According to HSE06 hybrid DFT, the (100) surface of orthorhombic Mg2O3Zn [Cmc21] (4.9 Å film) has a calculated lowest direct band-gap energy E_dir of 3.795 eV.

According to r²SCAN+rVV10, the (110) surface of In2AlP3 [Cmc21] (11.9 Å film) has a calculated lowest direct band-gap energy E_dir of 2.009 eV.

At the HISS level, the (100) surface of tetragonal AsF5Fr2O [I4mm] (12.7 Å film) shows a calculated lowest direct band-gap energy E_dir of 5.958 eV.

According to r2SCAN meta-GGA, the (100) surface of IrSbAs [P21/c] (11.6 Å film) (remark: doubtful: the gap is so narrow that the bands may be crossed or inverted) has a calculated lowest direct band-gap energy E_dir of 0.276 eV.

At the rSCAN level, the (100) surface of monoclinic BiBrCaS2 [C2/m] (13.2 Å film) shows a calculated lowest direct band-gap energy E_dir of 1.565 eV.

At the HSE06 hybrid DFT level, the (11-20) surface of trigonal ordered In0.25Al0.75P0.25As0.75 [P3m1] (4.0 Å film) shows a calculated lowest direct band-gap energy E_dir of 2.814 eV.

According to r2SCAN meta-GGA, the (100) surface of orthorhombic MgPb2SSe2 [Imm2] (4.1 Å film) has a calculated lowest direct band-gap energy E_dir of 2.336 eV.

At the HISS level, the (110) surface of tetragonal ordered Mg0.5Hg0.5Te [I-42d] (13.7 Å film) shows a calculated lowest direct band-gap energy E_dir of 2.321 eV.

At the vdW-DF3-opt1 level, the (101) surface of Ca3Al2O6 [I4/mmm] (3.6 Å film) shows a calculated lowest direct band-gap energy E_dir of 3.150 eV.

At the HSE12s level, the (100) surface of monoclinic Cl2CsCu2I [P21/m] (7.1 Å film) shows a calculated lowest direct band-gap energy E_dir of 3.792 eV.

According to HSE06 hybrid DFT, the (010) surface of monoclinic Br5Li3Tl2 [C2/m] (8.3 Å film) has a calculated lowest direct band-gap energy E_dir of 4.524 eV.

According to GAM, the (11-20) surface of trigonal ordered In0.25Al0.75As0.75Sb0.25 [P3m1] (8.3 Å film) has a calculated lowest direct band-gap energy E_dir of 1.475 eV.

At the HSEsol level, rhombohedral hafnium disulfide [R-3m] shows a calculated lowest direct band-gap energy E_dir of 2.848 eV and a hole effective mass (harmonic mean over directions) of 0.360 mₑ.

According to r2SCAN meta-GGA, the (100) surface of UO3 [P212121] (7.8 Å film) has a calculated lowest direct band-gap energy E_dir of 1.905 eV. When bulk UO3 (P21) is measured, the band gap is 2.17 eV (experimental value quoted from Idriss).

At the r²SCAN+D3(BJ)+SOC level, an ultrathin sheet of monoclinic ordered Hf0.5Zr0.5S2 [C2/c] (1 layer) shows a calculated lowest direct band-gap energy E_dir of 1.507 eV.

At the HSE06 hybrid DFT level, the (010) surface of triclinic Mg2O7Ta2 [P-1] (15.4 Å film) shows a calculated lowest direct band-gap energy E_dir of 5.698 eV.

At the HSE06+D3 level, a sheet of ZrPtSSe3 [Pm] (2 layers) shows a calculated lowest direct band-gap energy E_dir of 1.243 eV and a hole effective mass (harmonic mean over directions) of 0.470 mₑ.

According to BEEF-vdW, the (11-20) surface of rhombohedral BiCsLiTl [R3m] (4.9 Å film) has a calculated lowest direct band-gap energy E_dir of 1.010 eV.

At the sX-LDA level, the (10-10) surface of hexagonal Ca3STe2 [P63/mmc] (3.7 Å film) shows a calculated lowest direct band-gap energy E_dir of 0.957 eV.

At the HSE06@PBE level, a sheet of GeBiSbTe4 [C2/m] (1 layer) shows a calculated lowest direct band-gap energy E_dir of 1.309 eV. In the lab, bulk GeBiSbTe4 (trigonal, R-3m) shows a band gap of 0.2 eV.

At the r2SCAN meta-GGA level, monoclinic potassium tetrafluoropalladate(II) [C2/m] shows a calculated lowest direct band-gap energy E_dir of 2.491 eV.

At the DFT (PBEsol) level, In3P2As [C2] shows a calculated lowest direct band-gap energy E_dir of 0.234 eV.

According to HSE06+D3, an ultrathin sheet of monoclinic AlNaP2Se6 [C2] (3 layers) has a calculated lowest direct band-gap energy E_dir of 3.102 eV.

According to HISS, the (100) surface of tetragonal Cl6K2LiSc [I4/m] (13.8 Å film) has a calculated lowest direct band-gap energy E_dir of 5.694 eV.